Simulation summary

formula & symmetry & system & experiment & functional & remark & result \\
\hline
(110) tetragonal Co2Cu5 surface & I4/mmm & 8.8 Å film & - & r2SCAN & - & surface energy 1.94 J/m² \\
RuSe2 & C2/m & - & RuSe2 (Pa-3): volume = 17.41 Å³/atom (diffraction) & rev-vdW-DF2 & - & volume 19.6 Å³ per atom \\
cubic Ti4Cu3O12 & Im-3 & - & - & LDA & - & density of states within about 0.4 eV of the Fermi level 0.298 states/eV per atom \\
orthorhombic YNbN2O & Ima2 & - & - & PBEsol & - & mean electronic relative permittivity 10.52; long-wavelength refractive index (mean over directions) 3.243 \\
(100) monoclinic Mn4GaAl5 surface & C2/m & 5.9 Å film & - & HSE06 & - & calculated band gap 0.00 eV \\
orthorhombic TaWMo2Se8 & Imm2 & Sc replacing Mo, 1 in 4 & - & HSE06+D3(BJ) & doubtful: it includes the strain energy of another functional's geometry & substitution energy 0.04 eV \\
Ti2Ga & I4/mmm & neutral Ga vacancy, 27-atom cell, Ga-rich & - & PBEsol & - & formation energy 2.04 eV \\
(010) monoclinic Y3CoTe surface & P2_1/m & 9.7 Å film & - & OFR2 & - & work function 3.06 eV \\
HfPt2S3Se3 & - & two-dimensional crystal & - & LDA & doubtful & ionization potential 5.72 eV \\
(100) tetragonal Cs2MoOBr5 surface & I4mm & 15.0 Å film & - & HSE06 & - & mean distance to the nearest neighbour 2.620 Å; distance between the film's outermost nuclei 14.95 Å; shortest distance between two atoms 1.655 Å \\
(010) orthorhombic BaPtBi3 surface & Pmn2_1 & 13.1 Å film & - & HSE06 & doubtful: it includes the strain energy of another functional's geometry & surface energy 0.28 J/m² \\
(010) monoclinic Rb2CaZn2S4 surface & C2/m & 4.0 Å film & - & r2SCAN & - & ionization potential 4.62 eV \\